DFT results

Q: What does WC give for ordered Ga0.75Al0.25P0.5As0.5 (space group #156) (remark: doubtful: it includes the strain energy of another functional's geometry)?
A: The formation energy is -0.38 eV/atom.

Q: What does HSE06@PBE give for PbSi4C7 (space group #174)?
A: The calculated direct gap Eg,dir is 0.745 eV.

When unstrained ThGeO4 (I41/amd) is measured, the volume is 14.24 Å³/atom (diffraction).
Q: What does PET-OMat-S (machine-learned potential) give for thorium germanate (space group #88) ((001) in-plane biaxial strain of -1.5%)?
A: The mean atomic volume is 12.8 Å3/atom.

In the lab, Ba (Im-3m) shows a bulk modulus of 10.3 GPa (300 K).
Task: estimate the PET-OMat-S (machine-learned potential) result for barium metal (space group #229).
Answer: incompressibility 9 GPa

Task: estimate the GGA-PBEsol result for CoNiGeSi (space group #99).
Answer: average Fermi velocity 3.425 10⁵ m/s

Q: What does GGA-PBEsol give for Zr2AgCuSi4 (space group P-4m2) (+0.5% uniaxial strain along [110])?
A: The ⟨ε⊥⟩ is -0.123 %.

Task: estimate the GGA-PBE result for In2HfZrSi2 (space group P-3m1).
Answer: lattice constant a 4.817 Å, lattice constant c 5.820 Å, mass per unit volume 7.887 g/cm3, mean nearest-neighbour distance 2.824 Å, shortest Si–neighbor distance in the first coordination shell 2.782 Å and first-shell Si bond distance (max.) 3.158 Å

Q: What does r²SCAN give for HfTaSi2 (space group #123)?
A: The formation energy is -0.31 eV/atom.